{"formula": "marcasite-type iron diselenide", "sg": "Pnnm", "case": "+1% [001] uniaxial strain", "xc": "PET-OMat-S (machine-learned potential)", "cell volume per atom [A^3/atom]": 16.7, "experiment": "unstrained FeSe2 (Pnnm): volume = 16.51 Å³/atom (148 K, diffraction)"}
{"formula": "zinc-blende cadmium sulfide", "sg": "F-43m", "case": "at a pressure of 8 GPa", "xc": "PET-MAD-S 1.6+D3(BJ) (machine-learned potential)", "cell volume per atom [A^3/atom]": 22.5, "experiment": "CdS (F-43m) at ambient pressure: volume = 24.81 Å³/atom (diffraction)"}
{"formula": "hcp La", "sg": "P63/mmc", "case": "at 4 GPa", "xc": "PBEsol", "cell volume per atom [A^3/atom]": 30.1, "experiment": "La (Fm-3m) at ambient pressure: volume = 37.03 Å³/atom (diffraction)"}
{"formula": "NaCl-type scandium monosulfide", "xc": "PBEsol", "cell volume per atom [A^3/atom]": 17.1, "experiment": "volume = 17.23 Å³/atom (diffraction)"}